Calculated properties

Within DFT-PBEsol, substitutional iron on the aluminum site in Cr3Si-type Nb3Al (on 1 of 8 sublattice sites) is found to have a DOS near EF (about ±0.4 eV) of 1.149 states/eV per atom. Within DFT (LDA), tetragonal HfTi2Fe in P4/mmm, no. 123 is found to have a cell volume per atom of 15.0 Å³/atom. The (001) surface of pyrite-type RhSe2 in Pa-3 (6.1 Å film) was studied in DFT-PBE, where its surface energy γ equals 0.51 J/m2. As measured, SiC (F-43m) has a band gap of 2.2 eV (3C, 298 K). 3C-SiC in F-43m, no. 216 was studied in PBE+D3(BJ), where its calculated widest band gap in the vicinity of the Fermi level equals 1.350 eV and its calculated energy separation between the highest filled and lowest empty states equals 1.350 eV. Within PET-OMAD-S (machine-learned potential), TaWMo in I4mm is found to have a cell volume per atom of 16.1 Å³/atom. The (110) facet of tetragonal LiGaO2 in P4/mmm, no. 123 (thickness t = 6.4 Å) was studied in RPBE+D3, where its ionization potential (IP) equals 5.42 eV. A neutral H interstitial in Hf4ZrN5 in C2/m (30-atom cell) was studied in DFT-r2SCAN, where its DOS near EF (about ±0.4 eV) equals 0.277 states/eV per atom. Substitutional selenium on the phosphorus site in cubic Mg3P2 in Pn-3m, no. 224 (6.25% Se substitution) was studied in DFT-r2SCAN, where its a-axis lattice constant equals 5.994 Å, its average distance from the dopant site to its 6 nearest neighbors equals 2.776 Å and its relative change in mean atomic volume equals 0.615 %. trigonal ordered Sn0.3125Ge0.6875 in P3m1, no. 156 was studied in DFT-PBEsol, where its calculated energy separation between the highest filled and lowest empty states equals 0.000 eV. A neutral Si-on-Ge antisite (site 1 of 2) in SiGe5N8 in I-4 (28-atom cell) was studied in DFT-PBEsol, where its avg. 1NN radial relaxation around the defect (+ outward, − inward) equals -0.095 Å and its greatest distance moved by any host atom equals 0.102 Å. In the lab, SrSe (Fm-3m) shows an electron affinity of 1.77 eV (temperature dependence of conductivity and thermionic emission). The (110) surface of rock-salt SrSe in Fm-3m (13.2 Å film) was studied in PBEsol+D3(BJ), where its electron affinity equals 2.42 eV. Within DFT-PBEsol, substitutional nitrogen on the oxygen site (site 2 of 9) in monoclinic La5LuO9 in Cm, no. 8 (5.56% N substitution) (remark: doubtful) is found to have a maximum local spin moment of 0.476 μB. The (010) facet of monoclinic MoP4 in C2/c, no. 15 (thickness t = 11.1 Å) was studied in MACE-MPA-0 (machine-learned potential), where its surface energy γ equals 1.75 J/m2. A film, in (11-20) orientation, of ordered InP0.5Sb0.5 (approximately 8 Å thick, indexed in the ordered unit cell, with N on the outermost P sites) was studied in DFT-r2SCAN (remark: doubtful), where its work function equals 4.53 eV. A neutral vacancy on the lithium sublattice in rhombohedral ordered Na0.5Li0.5TaO3 in R3, no. 146 (pure-element reservoirs, 40-atom supercell) was studied in DFT-PBE, where its defect formation enthalpy ΔHf equals 4.66 eV. Within PET-MAD-S 1.6 (machine-learned potential), a 2D slab of monoclinic NbWTe4 in Cm, no. 8 (1 ML) (remark: doubtful: it includes the strain energy of another functional's geometry) is found to have a heat of formation of -0.29 eV/atom.